First-principles data

Experiment gives GeBi2Te4 (R-3m) a highest zone-centre phonon of 159.8 cm⁻¹ (single crystal, 4 K, Raman scattering). At the GFN1-xTB (tight binding) level, GeBi2Te4 (I-4m2) (remark: without LO-TO splitting) shows a top zone-centre optical mode of 148 cm⁻¹.
According to PBE+D3(BJ), AgAsO2 (P4mm) (using the AgSbO2 cell parameters) has a mean nearest-neighbour distance of 2.127 Å and a mean distance d_avg of the 4 nearest atoms from the As site of 2.028 Å.
In experiments on TiO2 (anatase, I41/amd) at ambient pressure, the smallest direct gap is 3.5 eV. At the HSE level, titanium dioxide (P42/nmc) (P = 8 GPa) shows a calculated min. direct gap of 4.029 eV.
At the GGA-PBEsol level, Hg4TeSe3 (P-43m) ((001) plane strained biaxially by +3%, remaining dimensions unchanged) shows a ΔE vs. the undeformed cell of 15.78 meV atom⁻¹ and an average in-plane stress (tensile positive) of 2.638 GPa.
According to GGA-PBE, BST50 (P4/mmm) (-1.5% [001] uniaxial strain) has an a of 4.004 Å, a cell parameter along the c axis of 7.853 Å, a mass density of 5.497 g cm⁻³, a mean nearest-neighbour distance of 2.137 Å, a shortest Sr nearest-neighbour distance of 2.757 Å and a first-shell Sr bond distance (max.) of 2.831 Å.
At the HSE06@PBE level, In2Ga2P3As (Pmm2) (-1% uniaxial strain along [100]) shows a calculated energy band gap of 1.31 eV.
At the AM05 level, Zn3SnO4 (P3m1) (remark: doubtful: the gap is so narrow that the bands may be crossed or inverted) shows a calculated min. direct gap of 0.528 eV.
According to PET-OMat-S (machine-learned potential), a sheet of HfVSe2Te2 (-2% uniaxial strain along a shortest lattice vector) has a ΔE vs. the undeformed cell of 2.242 meV atom⁻¹ and a uniaxial stress (tension positive) of -0.928 N/m.
At the HSE06@PBE level, Cd6SSe2Te3 (Cm) (-2.25% biaxial strain in the (001) plane, other dimensions held) shows a calculated energy band gap of 1.01 eV.
According to MACE-MPA-0 (machine-learned potential), AlGa2Sb3 (I-4m2) has a K_0 of 50 GPa.
At the PET-OMAD-S+D3(BJ) (machine-learned potential) level, ZrGe2N4 (R3m) shows a volume of 11.1 Å3/atom.
At the GGA-PBEsol level, Si2GeO6 (C222) (+2.4% equibiaxial strain in (100)) shows a first-shell O bond distance (max.) of 1.757 Å and a lattice strain perpendicular to the (100) planes of -2.378 %.
At the DFT-LDA level, CuCoNb6 (Pm-3) shows a density of electronic states g(E) within roughly 0.2 eV on either side of the Fermi level of 0.940 states/eV per atom.
According to optB88-vdW, Ti2SiGe3 (P3m1) (using the Sn2SiGe3 cell parameters) has a density of electronic states g(E) within roughly 0.4 eV on either side of the Fermi level of 0.614 states/eV per atom.
According to GGA-PBE, ZnBeO2 (P3m1) (-1.5% strain along [1-100], no Poisson relaxation) has a ΔE vs. the undeformed cell of 1.479 meV atom⁻¹ and a longitudinal stress in uniaxial tension (+) or compression (−) of -3.328 GPa.
According to DFT-LDA, W2MoS9 (Cmmm) (at 4.5 GPa) has a density of electronic states g(E) within roughly 0.4 eV on either side of the Fermi level of 0.651 states/eV per atom.